Task: estimate the DFT (r2SCAN) result for SnNiScLi [F-43m].
Answer: B0 99 GPa

Q: What does DFT (r2SCAN) give for RuCaO4 (1 1 1) [Pbcn] (remark: on (111), next to O)?
A: The r2SCAN final-state (FS) energy of H2 split into neighbouring adsorbates is -1.84 eV.

Task: estimate the DFT (r2SCAN) result for CdAg2GeTe2Se2 (1 0 0) [C2] (remark: on (100), next to Ag and Se).
Answer: energy barrier for dissociating gaseous H2 on the surface (r²SCAN) 1.637 eV, r2SCAN final-state (FS) energy of H2 split into neighbouring adsorbates 1.49 eV and H2 dissociation TS energy (r2SCAN) 1.64 eV

In the lab, Ni2Mo3N (P4132) shows a bulk modulus of 330 GPa (powder, X-ray diffraction in a diamond anvil cell).
Q: What does DFT (r2SCAN) give for Ni2Mo3N [P4132]?
A: The B0 is 295 GPa.

Q: What does HSE06+D3 give for HgAg2SiTeS3 [Cm]?
A: The magnetic moment per atom is 0.00 μ_B/atom.

Q: What does r2SCAN+rVV10 give for GdK3I6 [P21/c]?
A: The shear modulus G is 5 GPa and the Young's modulus is 13 GPa.

Q: What does DFT (r2SCAN) give for the (0001) surface of MgTi5Ga3 [P63/mcm]?
A: The work function φ is 3.39 eV.

Task: estimate the r2SCAN+rVV10 result for SnCoAs [Pmn21].
Answer: largest atomic magnetic moment 0.61 μB, magnetization 0.00 T, abs(P(EF)) 0.00 % and energy of the lowest non-ferromagnetic order relative to the ferromagnetic state -4.7 meV per magnetic atom

Q: What does DFT (r2SCAN) give for Ag3Mg5 (1 0 1) [I4/mcm]?
A: The work function φ is 3.94 eV.

Q: What does the study of a magnetic slab (r2SCAN) give for L21 AlNbCo2?
A: The surface moment enhancement Δm of the element with the largest magnetic moment is -0.24 μB.

Task: estimate the DFT (r2SCAN) result for a neutral vacancy on the Fe sublattice (VFe) in Fe8Mn [I4/mmm].
Answer: net magnetic moment of the vacancy supercell relative to the pristine supercell -2.39 μB

Task: estimate the DFT (r2SCAN) result for Ir2Zr2Mg [I4/mmm].
Answer: magnetic moment per atom 0.00 μ_B/atom